{"compound": "YTiInAl", "space_group": "P4mm", "system": "on the lattice of YScInAl", "method": "MS-B86bl", "net magnetic moment μ [μB/atom]": 0.28}
{"compound": "Fr2MnI2Cl4", "space_group": "I4/mmm", "method": "DFT-HSE06", "net magnetic moment μ [μB/atom]": 0.33}
{"compound": "RuAgBi2O6", "space_group": "R3", "method": "HSEsol", "net magnetic moment μ [μB/atom]": 0.30}
{"compound": "L12 FePd3", "space_group": "Pm-3m", "method": "WC", "net magnetic moment μ [μB/atom]": 1.07, "expt.": "saturation moment per atom = 1 μB (Cu3Au type, approximate value)"}
{"compound": "YCrF6", "space_group": "R-3", "system": "on the lattice of BiCrF6", "method": "PBEsol+U", "net magnetic moment μ [μB/atom]": 0.38}
{"compound": "Cr3FeAl4", "space_group": "P4/mmm", "method": "DFT-HSE06", "remark": "not the ground state", "net magnetic moment μ [μB/atom]": 1.60}
{"compound": "Ti2CoSi", "space_group": "F-43m", "method": "DFT-r2SCAN", "net magnetic moment μ [μB/atom]": 0.75}
{"compound": "Ir4Co", "space_group": "I4/m", "method": "vdW-DF-cx", "net magnetic moment μ [μB/atom]": 0.30}
{"compound": "CoPtCu10", "space_group": "C2/m", "system": "at 3 GPa", "method": "DFT-PBEsol", "net magnetic moment μ [μB/atom]": 0.10}
{"compound": "L12 FePt3", "space_group": "Pm-3m", "system": "+1.5% uniaxial strain along [110]", "method": "TPSS", "remark": "not the ground state", "net magnetic moment μ [μB/atom]": 1.10, "expt.": "unstrained Fe0.25Pt0.75 (alloy, Fm-3m): saturation moment per atom = 0.94 μB (4.2 K, magnetization)"}
{"compound": "PbCr2O6", "space_group": "P-31m", "method": "DFT-PBEsol", "net magnetic moment μ [μB/atom]": 0.23}
{"compound": "CdNiC2O6", "space_group": "R-3", "method": "vdW-DF-cx", "net magnetic moment μ [μB/atom]": 0.20}